Within PET-OMAD-S (machine-learned potential), cubic Ag2S in Pn-3m is found to have a V/N of 25 Å3/atom. When Ag2S (P21/c) is measured, the volume is 17.97 Å³/atom (diffraction).
Within DFT-PBE, tetragonal Ca2LuTaO6 in P4/mmm (remark: doubtful) is found to have a V/N of 14 Å3/atom.
tetragonal HfO2 (+4.5% (001) biaxial strain) was studied in PET-MAD-S 1.6 (machine-learned potential), where its V/N equals 12 Å3/atom. Experiment gives unstrained HfO2 (P21/c) a volume of 11.53 Å³/atom (diffraction).
monoclinic NaCuH2Se2 in C2 was studied in DFT-PBEsol, where its V/N equals 21 Å3/atom.
Within optB88-vdW, NbTi3C2Si2 in Pmm2 (-0.5% biaxial strain in the (010) plane) is found to have a V/N of 14 Å3/atom.
Within vdW-DF-C09, ZrCoH3 in Cmcm (spins ferromagnetic) (remark: doubtful) is found to have a V/N of 8 Å3/atom.
Within DFT-PBE, rhombohedral In5PAs2Sb2 in R3m (-1% (0001) biaxial strain) is found to have a V/N of 31 Å3/atom.
Within DFT-r2SCAN, gamma-TiH in P42/mmc (+2.4% biaxial strain in the (001) plane) is found to have a V/N of 10 Å3/atom.
AlB5N6 in R32 (-0.8% uniaxial strain along [11-20]) was studied in GFN1-xTB (tight binding) (remark: doubtful: it relaxed to a cell whose proportions differ from the given one's by over 8%), where its V/N equals 10 Å3/atom.
Within non-SCC DFTB (tight binding), trigonal C2Si in P3m1 (-1.2% (0001) biaxial strain) is found to have a V/N of 9 Å3/atom.
Within DFT-PBEsol, monoclinic In6Se7 in P21/m (+1% axial strain in the [100] direction) is found to have a V/N of 25 Å3/atom. Experimentally, unstrained In6Se7 (P21) has a volume of 25.55 Å³/atom (diffraction).
Within PET-OMat-S (machine-learned potential), NaCl-type YbSe is found to have a V/N of 23 Å3/atom. In experiments on it, the volume is 22.67 Å³/atom (diffraction).
tetragonal GeBiInTe4 in I-4m2 was studied in DFT-PBE, where its V/N equals 33 Å3/atom.
Within DFT-r2SCAN, CuPt-ordered InGaSb2 in R3m is found to have a V/N of 32 Å3/atom.
tetragonal CdSnO2 in P4/nmm (under 1 GPa pressure) was studied in rev-vdW-DF2, where its V/N equals 16 Å3/atom.
hexagonal Sn3Si3P8 in P-6 (under 0.5 GPa pressure) was studied in DFT-PBEsol, where its V/N equals 24 Å3/atom.
Within DFT (LDA), Nb3Sb in Pm-3n is found to have a V/N of 18 Å3/atom. Experimentally, it has a volume of 18.24 Å³/atom (diffraction).
Within PET-OMAD-S (machine-learned potential), cubic YB6 in Pm-3m is found to have a V/N of 10 Å3/atom.
hexagonal EuRhPdAl9 in P-6m2 was studied in DFT-PBEsol, where its V/N equals 18 Å3/atom.
Within MACE-MPA-0 (machine-learned potential), corundum-type Ti2O3 (+0.5% (10-10) biaxial strain) is found to have a V/N of 11 Å3/atom. Experiment gives unstrained Ti2O3 (R-3c) a volume of 10.53 Å³/atom (diffraction).
Within DFT-PBEsol, hexagonal CdS in P63mc (+0.5% (10-10) biaxial strain) is found to have a V/N of 25 Å3/atom. Experiment gives unstrained CdS (F-43m) a volume of 24.81 Å³/atom (diffraction).
cubic perovskite CsCdF3 (-2% axial strain in the [110] direction) was studied in DFT-PBEsol, where its V/N equals 18 Å3/atom.
Within CHGNet 0.3.0 (machine-learned potential), cubic NbFeCoSi in F-43m is found to have a V/N of 13 Å3/atom.
Within DFT-PBE, monoclinic Pb6HgZnSe8 in P2/m (+1.2% (001) biaxial strain) is found to have a V/N of 30 Å3/atom.
Within MACE-MPA-0 (machine-learned potential), tetragonal ZnNb2Se6 in P42/mnm (under 6 GPa pressure) is found to have a V/N of 22 Å3/atom.
rhombohedral Ge3Si in R-3m (+1.5% (0001) biaxial strain) was studied in DFT-PBE, where its V/N equals 23 Å3/atom.
cubic RuSi2 in Fm-3m was studied in revPBE, where its V/N equals 16 Å3/atom.
cubic VOs2Al in Fm-3m was studied in r2SCAN+rVV10, where its V/N equals 13 Å3/atom.
Within Vashishta (force field), cubic InP in F-43m (+0.5% (001) biaxial strain) is found to have a V/N of 25 Å3/atom. Measurements on unstrained InP (F-43m) find a volume of 25.41 Å³/atom (diffraction).
monoclinic Nb2O5 in P2/m was studied in DFT-PBEsol, where its V/N equals 14 Å3/atom. Experimentally, Nb2O5 (C2/c) has a volume of 11.91 Å³/atom (diffraction).
rhombohedral Sc2InGaO6 in R3 (-2.25% (0001) biaxial strain) was studied in DFT-PBEsol, where its V/N equals 11 Å3/atom.
Within DFT-PBE, tetragonal La2CoO4 in I4/mmm is found to have a V/N of 13 Å3/atom. In experiments on La2CoO4 (Cmce), the volume is 13.50 Å³/atom (diffraction).